Simulation summary

Q: What does r2SCAN give for the (112) surface of Sc3Ir4Al (Pmmm)?
A: The work function is 4.31 eV.

Experiment gives Ag2S (P21/c) a band gap of 1.14 eV.
Q: What does r²SCAN+rVV10 give for Ag$_{2}$S (silver sulfide) (Cmcm)?
A: The calculated band gap is 1.07 eV.

Experiment gives AgInTe2 (I-42d) a band gap of 0.95 eV (chalcopyrite, thermal gap at 0 K).
Q: What does HSE06 give for AgInTe$_{2}$ (silver indium telluride) (I$\bar{4}$2d)?
A: The calculated band gap is 0.99 eV.

Q: What does r2SCAN give for Ba$_{4}$Ir$_{3}$C$_{5}$ (C2/m)?
A: The density is 7.68 g/cm³, the energy above competing phases is 46 meV/atom, the cohesive energy is 5.81 eV/atom and the states at Fermi level is 0.41 per eV per atom.

Experiment gives AgGaS2 (I-42d) a highest zone-centre phonon of 368 cm⁻¹ (a transverse E mode).
Q: What does r²SCANh give for chalcopyrite silver gallium sulfide (I$\bar{4}$2d) (remark: without LO-TO splitting)?
A: The highest zone-center phonon is 366 cm⁻¹.

Task: estimate the Boltzmann equation in PET-OMat, on a structure that the potential relaxed and DFT didn't result for α-MnMoO4 (C2/m) (temperature: 300) (remark: without scattering by spins).
Answer: mean lattice thermal conductivity at 300 K by the Boltzmann equation in a learned potential 1.23 W/(m K), lattice thermal conductivity in its best direction at 300 K by the Boltzmann equation in a learned potential 1.30 W/(m K), lattice thermal conductivity in its worst direction at 300 K by the Boltzmann equation in a learned potential 1.15 W/(m K), ratio of the best direction's lattice thermal conductivity to the worst's at 300 K by the Boltzmann equation in a learned potential 1.13, mean lattice thermal conductivity with one isotope of each element at 300 K by the Boltzmann equation in a learned potential 1.23 W/(m K) and lattice thermal conductivity along a at 300 K by the Boltzmann equation in a learned potential 1.29 W/(m K)

Task: estimate the r2SCAN result for Ba2Ta2O7 (Cmcm) (remark: without LO-TO splitting).
Answer: highest zone-center phonon 866 cm⁻¹

Q: What does Boltzmann equation in r²SCAN+U give for ZnCrP$_{2}$O$_{7}$ (P2$_{1}$/c) (temperature: 300, grain: 50)?
A: The mean width of the phonons, as a share of their frequency, at 300 K by the Boltzmann equation in r2SCAN+U is 2.90 % and the share of the lattice thermal conductivity that is tunnelling between modes at 300 K by the Boltzmann equation in r2SCAN+U is 27.00 %.

Q: What does r²SCAN, on the structure from HSEsol, of the electrons alone, at long wavelengths give for ordered Mg$_{0.5}$Hg$_{0.5}$Te (R3m)?
A: The refractive index in r2SCAN is 2.888 and the birefringence in r2SCAN is 0.217.

Task: estimate the r²SCAN+rVV10 result for Y$_{4}$Sb$_{3}$ (I$\bar{4}$3d).
Answer: bulk modulus 70 GPa

Task: estimate the HSE06+D3 result for Sb$_{2}$TeSe$_{2}$ (R3m) (remark: without spin-orbit coupling).
Answer: calculated band gap 0.45 eV

Task: estimate the r²SCAN, quasi-harmonic to first order result for KLi$_{3}$TiO$_{4}$ (P$\bar{1}$).
Answer: mean linear thermal expansion at 300 K by r2SCAN 18.6 10⁻⁶/K, mean Grüneisen parameter at 300 K by r2SCAN 1.32 and thermal pressure coefficient at 300 K by r2SCAN 3.51 MPa/K

Q: What does PBEsol give for TaSn2 (Fddd)?
A: The resistivity at 300 K of a square wire 8 nm wide is 63.2 μΩ cm.

Q: What does the Bethe-Salpeter equation for an X-ray absorption spectrum (on r²SCAN's bands) give for BaZrF6 (Cmme) (remark: at one of F's 2 sites)?
A: The cross-section at the first peak of the F K edge by the Bethe-Salpeter equation is 0.67 Mb.

Q: What does HSE06 give for monazite-type LaAsO4 (P21/c)?
A: The lattice thermal conductivity along a at 300 K by the Boltzmann equation in HSE06 is 2.76 W/(m K), the lattice thermal conductivity along b at 300 K by the Boltzmann equation in HSE06 is 2.34 W/(m K), the lattice thermal conductivity along c at 300 K by the Boltzmann equation in HSE06 is 2.55 W/(m K), the free path beyond which half of the heat is carried at 300 K by the Boltzmann equation in HSE06 is 12.4 nm, the mean lattice thermal conductivity with one isotope of each element at 300 K by the Boltzmann equation in HSE06 is 2.46 W/(m K) and the share of the heat-carrying phonons' scattering that is by four-phonon collisions at 300 K by the Boltzmann equation in HSE06 is 9.8 %.

Q: What does r2SCAN give for CsAu$_{2}$Sn$_{2}$ (I4/mmm)?
A: The density is 8.03 g/cm³, the energy above competing phases is 79 meV/atom, the cohesive energy is 3.03 eV/atom and the states at Fermi level is 0.41 per eV per atom.

Q: What does PBEsol+DMFT at 600 K with no U on the anions, paramagnetic, at long wavelengths give for Ba$_{3}$Mn$_{2}$O$_{8}$ (barium manganate(V)) (R$\bar{3}$m)?
A: The long-wave refractive index by DMFT is 2.34.

Q: What does harmonic phonons (r²SCAN+U, with PBEsol's Born charges) give for Gd$_{3}$CuO$_{6}$ (P$\bar{1}$) (element: Cu)?
A: The lowest optical phonon at Γ (negative if imaginary) by r2SCAN+U is 53 cm⁻¹, the highest phonon at Γ without the LO shift by r2SCAN+U is 639 cm⁻¹, the lowest phonon among the waves that double the cell (negative if imaginary) by r2SCAN+U is 45 cm⁻¹, the most imaginary phonon (negative, or 0 if there is none) by r2SCAN+U is 0 cm⁻¹, the top of the phonon spectrum by r2SCAN+U is 651 cm⁻¹ and the mean phonon frequency by r2SCAN+U is 312 cm⁻¹.

As measured, InS (Pnnm) has a volume of 23.29 Å³/atom (diffraction).
Task: estimate the r²SCAN+rVV10 result for InS (indium monosulfide) (Fm$\bar{3}$m).
Answer: volume 22.0 Å³ per atom

Task: estimate the r2SCAN result for the (111) surface of YGe3 (Cmcm).
Answer: work function 3.74 eV

Q: What does phonons alone in r²SCAN, at 300 K give for Sc$_{3}$GaO (Pm$\bar{3}$m)?
A: The mean free path of electrons at 300 K in r2SCAN, with any correction for spin-orbit coupling is 4.6 nm and the phonon-limited resistivity at 300 K is 32.50 μΩ cm.

Q: What does r²SCAN+rVV10 give for the (112) surface of Ca2Pd3 (Immm)?
A: The surface energy is 1.14 J/m².

Q: What does AMSET without the carriers' screening of phonons (r²SCAN's bands fitted to HSE06's, with spin-orbit coupling) give for ordered Mg$_{0.25}$Cd$_{0.75}$Se (I$\bar{4}$2m)?
A: The mobility of electrons at 600 K by AMSET is 102 cm²/(V s), the peak power factor with electrons at 600 K by AMSET is 3.5 μW/(cm K²), the Seebeck coefficient with 10¹⁹ electrons per cm³ at 600 K by AMSET is -164 μV/K, the peak figure of merit with electrons at 600 K for an assumed lattice is 0.18, the mobility of electrons at 600 K by AMSET along the second-best axis is 100 cm²/(V s) and the rate at which polar phonons scatter electrons in the pure crystal at 600 K is 101.4 per ps.

Q: What does G₀W₀@r²SCAN, with spin-orbit coupling where it matters, at 300 K give for AgMg$_{2}$InTe$_{4}$ (I$\bar{4}$2m)?
A: The density-of-states mass of the holes by G0W0 is 1.00 mₑ.